* NaMgYI6 [P312], on the lattice of NaMgBiI6: MN15-L conduction-band effective mass 0.74 mₑ
* orthorhombic cesium silver hydride Cs3AgH4 [#44]: HSE06 volume 26.0 Å^3/atom
* hexagonal barium aluminum oxide BaAl2O4 [#182], +1.2% biaxial strain in the (0001) plane: rigid-ion Morse (force field) total energy per atom referenced to zero strain 2.188 meV atom⁻¹, mean in-plane stress (negative in compression) 1.938 GPa
* rhombohedral scandium bismuth selenide Sc2BiSe [#160]: PET-MAD-S 1.6 (machine-learned potential) c44 46.32 GPa, νH 0.265, polycrystalline P-wave velocity 4.201 km s⁻¹, transverse acoustic velocity vT in polycrystalline form 2.374 km s⁻¹, Debye temperature from elastic constants 274.4 K
* orthorhombic C2N2 [#61]: HSE06+D3 computed lowest direct bandgap 6.258 eV
* LaYMnRh2 [Pmmm]: r2SCAN total magnetic moment per atom 0.84 Bohr magnetons per atom
* triclinic C26H10N4S4 [#2]: rVV10 (remark: doubtful) orientationally averaged effective hole mass (harmonic average) 3.062 mₑ
* orthorhombic KTlCdZrS4 [#23]: SCAN (remark: doubtful: it includes the strain energy of another functional's geometry) formation energy -1.19 eV atom⁻¹
* trigonal Co2Al2Pb intermetallic [#164]: r2SCAN volume 15.4 Å^3/atom
* tetragonal Ti2TaNb5 intermetallic [#131]: r2SCAN mass per unit volume 8.682 g/cm3, ⟨dNN⟩ 2.839 Å, unit-cell edge length a 6.564 Å, lattice constant c 6.580 Å, ⟨dNN⟩ (Nb site, 8-fold coordination) 2.845 Å
* triclinic ZnInGaSe3Te [#1], -2.4% uniaxial strain along [100]: PBEsol computed Eg 0.97 eV
* trigonal Sr3Mg2Ag2Bi4 intermetallic [#164]: r2SCAN c44 23.35 GPa, νH 0.240, polycrystalline P-wave velocity 3.324 km s⁻¹, transverse acoustic velocity vT in polycrystalline form 1.943 km s⁻¹, Debye temperature from elastic constants 203.8 K
* rhombohedral GeI3 [#148], +1.5% biaxial strain in the (10-10) plane: rev-vdW-DF2 total energy per atom referenced to zero strain 0.915 meV atom⁻¹, mean in-plane stress (negative in compression) 0.233 GPa
* cubic Cd3SbBr3 [#221]: SCAN volume 28.1 Å^3/atom
* monoclinic cobalt niobium oxide CoNb2O6 [#12]: r2SCAN total magnetic moment per atom 0.33 Bohr magnetons per atom
* rhombohedral lead tin selenide Pb4Sn3Se7 [#160]: r2SCAN volume 28.5 Å^3/atom
* orthorhombic Ir6NiRu intermetallic [#65], -1.2% biaxial strain in the (001) plane: PBEsol volume 13.4 Å^3/atom
* trigonal RuCu2Al3 intermetallic [#164]: SevenNet-l3i5 (machine-learned potential) softest optical mode frequency at q = 0 (negative if unstable) 112.1 1/cm
* In2Ga2P3Sb [Cm]: PBEsol shortest In–neighbor distance in the first coordination shell 2.490 Å, distance from In to its farthest first-shell neighbor 2.713 Å
* VCuGa2 [P4/mmm]: optB88-vdW incompressibility 133 GPa
* monoclinic ScCuS2O8 [#12]: PBEsol strong-absorption edge at α = 10 × 10⁴ cm⁻¹ 4.910 eV, spectral reflectance at 589 nm 8.471 %, n at 589 nm 1.821, absorption index k at 589 nm 0.000, n at 193 nm 1.824, absorption index k at 193 nm 0.371
* rhombohedral As4Te3 [#166]: HSE06 average DOS within approximately ±0.2 eV of the Fermi level 0.081 states/eV per atom
* C4H4N8O2 [P21/c], -1.2% uniaxial strain along [001]: HSE06+D3 unit-cell edge length a 7.751 Å, unit-cell parameter b 6.321 Å, lattice constant c 7.691 Å, mass per unit volume 1.792 g/cm3, ⟨dNN⟩ 1.167 Å, shortest N–neighbor distance in the first coordination shell 1.019 Å; vs observed: C4H4N8O2 (P21/c): a = 7.581, b = 6.325, c = 7.891 Å (single crystal, 153 K, single-crystal X-ray diffraction, on the paper's own axes)
* cubic NiMo intermetallic [#221]: r2SCAN average DOS within approximately ±0.2 eV of the Fermi level 1.471 states/eV per atom, ⟨vF⟩ 3.397 10⁵ m/s
* C12H14Cl4N4O2Pt [P-1], at 4.5 GPa: LDA conduction-band effective mass 2.29 mₑ
* monoclinic PdAuCu3 intermetallic [#15], +1.5% shear strain between [010] and [100]: HSE06 average DOS within approximately ±0.2 eV of the Fermi level 0.226 states/eV per atom
* monoclinic CrHfCN [#14]: AM05 total magnetic moment per atom 0.61 Bohr magnetons per atom
* NbMo2Pt2Al6 [Cm]: PET-OMat-S (machine-learned potential) incompressibility 150 GPa
* VCoFe6Pt2Ni6 [Cm]: r2SCAN (remark: doubtful) total magnetic moment per atom 1.33 Bohr magnetons per atom
* tetragonal CsRbMnCl4Br2 [#119]: PBEsol formation energy -1.46 eV atom⁻¹
* tetragonal PtCo8 intermetallic [#139]: HSE06 total magnetic moment per atom 1.77 Bohr magnetons per atom
* monoclinic cesium aluminum telluride CsAlTe2 [#15]: HSE06 formation energy -0.99 eV atom⁻¹